Computed values

cadmium manganese bromide CdMn$_2$Br$_6$ in P$\bar{3}$1m, #162, two-dimensional crystal, 1 layer thick by r²SCAN+rVV10 -> net magnetic moment 1.11 μB/atom
vanadium hafnium sulfide VHf$_2$S$_6$ in P$\bar{3}$1m, #162 by rVV10 -> net magnetic moment 0.11 μB/atom
rubidium manganese chloride RbMnCl$_3$ in P4/mbm, #127 by HSE06 hybrid DFT (remark: not the ground state) -> net magnetic moment 1.00 μB/atom
FeCoPdNi intermetallic in P4mm, #99 by r2SCAN meta-GGA -> net magnetic moment 1.49 μB/atom; vs expt.: Fe0.25Co0.25Ni0.25Pd0.25 (alloy, Fm-3m): saturation moment per atom 1.478 μB (magnetization isotherm at 50 K)
vanadium tin platinum sulfide VSn$_2$PtS$_8$ in Cm, #8, two-dimensional crystal, 2 ML by r²SCAN+D3(BJ) -> net magnetic moment 0.08 μB/atom
potassium palladium cobalt sulfide K$_2$Pd$_2$CoS$_4$ in Fmmm, #69, (110) surface plane, slab thickness = 7.9 Å by HISS -> net magnetic moment 0.26 μB/atom
Pt$_6$Ni$_5$Zn intermetallic in Immm, #71 by r2SCAN meta-GGA -> net magnetic moment 0.54 μB/atom
rubidium copper manganese telluride RbCuMnTe$_2$ in F222, #22 by DFT (PBEsol) -> net magnetic moment 1.00 μB/atom
iron aluminum germanide Fe$_3$AlGe in R$\bar{3}$m, #166, (10$\bar{1}$1) surface plane, slab thickness = 4.2 Å by HSE06 hybrid DFT -> net magnetic moment 1.59 μB/atom
SrIrNiZn, (11-20) film, about 8 Å thick, with Ru for the outermost Ir by r2SCAN meta-GGA -> net magnetic moment 0.29 μB/atom
CoPt2Cu2 in R3m, (11-20) surface, 5.3 Å film by HSE06 hybrid DFT -> net magnetic moment 0.50 μB/atom
Eu$_2$IP(11$\bar{2}$0) in R$\bar{3}$m, #166, slab thickness = 8.5 Å by HSE06 hybrid DFT -> net magnetic moment 3.50 μB/atom
MgCoCuO3 in Pmn21 by DFT (PBEsol) (remark: doubtful) -> net magnetic moment 0.28 μB/atom
BaRh2F12 in P-1, sheet, 1 layer by HISS -> net magnetic moment 0.27 μB/atom
hcp Ni(10$\bar{1}$1) in P6$_3$/mmc, #194, slab thickness = 7.5 Å by TASK -> net magnetic moment 0.76 μB/atom
Co$_3$PtNi$_2$ intermetallic, thin (001)-oriented layer, approximately 10 Å thick, with Ru on the outermost Co sites by HSE06 hybrid DFT (remark: doubtful: the run may have ended in a false, metastable or unconverged electronic or spin state) -> net magnetic moment 1.41 μB/atom
MnAl intermetallic in Pmma, #51, (100) surface plane, slab thickness = 21.3 Å by vdW-DF-cx -> net magnetic moment 1.15 μB/atom
titanium manganese oxide TiMnO$_4$ in I$\bar{4}$m2, #119, (100) surface plane, slab thickness = 3.7 Å by r2SCAN meta-GGA -> net magnetic moment 0.50 μB/atom
Fe$_2$Pt$_5$Ni$_3$ intermetallic in P4/mmm, #123, (110) surface plane, slab thickness = 7.6 Å by HSE06 hybrid DFT -> net magnetic moment 1.23 μB/atom
Li2TlMnBr6 in P-1, (100) surface, 10.4 Å film by r2SCAN meta-GGA -> net magnetic moment 0.40 μB/atom
titanium telluride Ti$_3$Te$_4$, thin (110)-oriented layer, approximately 7 Å thick, with S on the outermost Te sites by r2SCAN meta-GGA -> net magnetic moment 0.29 μB/atom
NbVAu$_{10}$ intermetallic in C2/m, #12 by DFT (PBEsol) (remark: not the ground state) -> net magnetic moment 0.15 μB/atom
RuCo3Ni3Zn in Fmm2 by DFT (PBEsol) (remark: doubtful) -> net magnetic moment 0.50 μB/atom
RbCrVCl6 in P312, (11-20) surface, 12.4 Å film by r²SCAN+rVV10 -> net magnetic moment 0.67 μB/atom
Fe in Fm$\bar{3}$m, #225 by DFT-LDA (remark: doubtful) -> net magnetic moment 0.00 μB/atom; vs expt.: Fe (bcc, Im-3m): saturation moment per atom 2.2 μB
F$_2$H$_2$OV$_2$ in C2/c, #15 by r²SCAN+rVV10 -> net magnetic moment 0.57 μB/atom
chromium iron silicide CrFeSi in F$\bar{4}$3m, #216, (110) surface plane, slab thickness = 5.6 Å by MS2 (remark: doubtful) -> net magnetic moment 0.78 μB/atom
strontium ruthenium iridium oxide Sr$_8$RuIrO$_{12}$ in R$\bar{3}$, #148 by optB88-vdW (remark: doubtful: the smearing may have much effect on the result) -> net magnetic moment 0.12 μB/atom
CoPt3 in R-3m, (11-20) surface, 4.1 Å film by HSE06 hybrid DFT -> net magnetic moment 1.02 μB/atom
Ba2SnPbOs2O12 in C2 by DFT-LDA -> net magnetic moment 0.02 μB/atom
CrCo$_5$Ga$_4$ intermetallic in P4/mmm, #123, (101) surface plane, slab thickness = 8.3 Å by optB86b-vdW -> net magnetic moment 0.41 μB/atom
Fe4CoAl2 in R-3m, (0001) surface, 5.8 Å film by r2SCAN meta-GGA -> net magnetic moment 1.56 μB/atom